## Sn6CuAu3Ni2 [P-31m], P-31m order with 33% unlike pairs
DFT-PBEsol results
volume: 19.5 Å³ per atom

## In2PdPtLa [P4/nmm]
PET-OMat-S (machine-learned potential) results
volume: 23.1 Å³ per atom

## Mo3WTa [Cm], -1.2% biaxial strain in the (001) plane
MACE-MPA-0 (machine-learned potential) results
volume: 16.1 Å³ per atom

## α-Sr2VO4 [I4/mmm]
DFT-PBEsol results
volume: 12.9 Å³ per atom
experiment: volume 13.22 Å³/atom (diffraction)